Computed values

[RPBE] manganese telluride (space group Fm-3m, No. 225), (111) in-plane biaxial strain of +1.5% (remark: not the ground state): volume = 25.9 Å³ per atom [measured: unstrained MnTe (P63/mmc): volume = 26.62 Å³/atom (diffraction)]
[WC] zinc-blende ZnS (space group F-43m): volume = 19.6 Å³ per atom [measured: volume = 19.78 Å³/atom (diffraction)]
[DFT-LDA] BLiSe2 (space group P3m1, No. 156): volume = 17.2 Å³ per atom
[DFT (PBE)] CMoV (space group P3m1, No. 156): volume = 11.8 Å³ per atom
[PET-OMAD-S (machine-learned potential)] Ta3Nb3Ge2 (space group R32), +0.75% uniaxial strain along [0001]: volume = 16.7 Å³ per atom
[DFT (PBEsol)] anatase titanium dioxide, (110) in-plane biaxial strain of -1%: volume = 11.2 Å³ per atom [measured: unstrained TiO2 (I41/amd): volume = 11.17 Å³/atom (diffraction)]
[GFN1-xTB (tight binding)] wurtzite GaN (space group P63mc), +1% biaxial strain in the (0001) plane: volume = 13.2 Å³ per atom [measured: unstrained GaN (P63mc): volume = 11.52 Å³/atom (diffraction)]
[DFT (PBEsol)] breithauptite (NiSb) (space group P63/mmc), +1% biaxial strain in the (0001) plane: volume = 17.0 Å³ per atom [measured: unstrained NiSb (P63/mmc): volume = 17.22 Å³/atom (diffraction)]
[LAK] AlN2Y (space group P-6m2, No. 187): volume = 14.3 Å³ per atom
[MACE-MPA-0 (machine-learned potential)] InLaOTe (space group R3m, No. 160): volume = 27.0 Å³ per atom
[DFT-LDA] PbS2Sn (space group Pmn2_1, No. 31): volume = 23.7 Å³ per atom
[DFT (PBEsol)] FeMnTi2 (space group P4/mmm, No. 123): volume = 12.5 Å³ per atom
[DFT (PBEsol)] CoNi3Si8 (space group Pmmm, No. 47): volume = 12.8 Å³ per atom
[MACE-MPA-0 (machine-learned potential)] CaCd2P2 (space group P-3m1), at 6 GPa: volume = 21.1 Å³ per atom [measured: CaCd2P2 (P-3m1) at ambient pressure: volume = 22.28 Å³/atom (diffraction)]
[r2SCAN meta-GGA] Au3CsSe2 (space group P-3m1, No. 164), (10-10) in-plane biaxial strain of -2.25%: volume = 30.9 Å³ per atom [measured: unstrained Au3CsSe2 (P-3m1): volume = 29.64 Å³/atom (diffraction)]
[MACE-MPA-0 (machine-learned potential)] Co6Ge6Ti (space group P6/mmm, No. 191), (11-20) in-plane biaxial strain of +2%: volume = 13.5 Å³ per atom
[DFT-LDA] trigonal selenium (space group P3_221, No. 154): volume = 23.5 Å³ per atom [measured: volume = 27.10 Å³/atom (diffraction)]
[rev-vdW-DF2] Cl2CrN2V (space group P-6m2, No. 187) (remark: not the ground state): volume = 15.6 Å³ per atom
[r2SCAN meta-GGA] N5NbZr4 (space group R-3m, No. 166): volume = 11.8 Å³ per atom
[Tersoff (force field)] ordered Si0.5Ge0.5 (space group P2_1/m, No. 11), (001) in-plane biaxial strain of +2.4%: volume = 22.0 Å³ per atom
[PET-OMAD-S (machine-learned potential)] As2S2SnTe2 (space group I-4m2, No. 119): volume = 24.3 Å³ per atom
[r2SCAN+D3(BJ)] F2HP (space group P2_12_12_1, No. 19), pressurized to 1.5 GPa: volume = 11.2 Å³ per atom
[rev-vdW-DF2] MoS2Se2Sn (space group Cm, No. 8): volume = 21.7 Å³ per atom
[DFT (PBE)] Ni2GeSi (space group Pmn21), -3.6% uniaxial strain along [100]: volume = 12.9 Å³ per atom